Task: estimate the LDA result for CoGa3 [#136].
Answer: electronic DOS in a window of about ±0.4 eV centered on the Fermi energy 0.409 states/eV per atom

Q: What does r²SCAN+D3(BJ) give for a substitutional phosphorus dopant (P_Te) in trigonal tellurium (1/27 substitution) (remark: doubtful: it includes the strain energy of another functional's geometry)?
A: The energy of substitution is 0.76 eV.

Q: What does PBE give for WGeSi [#107]?
A: The electronic DOS in a window of about ±0.2 eV centered on the Fermi energy is 0.179 states/eV per atom, the average Fermi velocity is 4.717 10⁵ m/s, the G_Hill is 155.6 GPa, the E_VRH is 368.9 GPa, the elastic constant C11 is 359.2 GPa and the elastic constant C12 is 125.1 GPa.

Task: estimate the PBE result for zinc-blende SiGe [F-43m].
Answer: theoretical bandgap energy 0.61 eV
As measured, Si0.5Ge0.5 (alloy, amorphous) has an optical gap of 1.45 eV (film, hydrogenated a-Si,Ge:H, about 50 at.% Ge, glow discharge, Tauc plot).

Task: estimate the PET-OMat-S (machine-learned potential) result for ZrTi2N2O (110) [#107] (slab thickness = 6.6 Å).
Answer: surface energy 0.92 J/m^2

Task: estimate the PBEsol result for InAlO3 [#155].
Answer: theoretical bandgap energy 2.47 eV

Q: What does PBE give for MgZnO2 (110) [#123] (slab thickness = 6.4 Å)?
A: The ionization energy is 4.56 eV.

Q: What does PBEsol give for InP (indium monophosphide)?
A: The ν (Hill average) is 0.292, the polycrystalline longitudinal elastic wave velocity v_l is 4.772 km/s, the S-wave velocity of the polycrystalline material is 2.588 km/s and the Debye temperature Θ_D from the average sound velocity is 292.5 K.
Measurements on it find a Poisson's ratio of 0.292 (isotropic average of measured elastic constants), a longitudinal speed of sound of 5.13 km/s (zincblende, 300 K), a transverse speed of sound of 3.1 km/s and a Debye temperature of 321 K (zincblende, 0 K).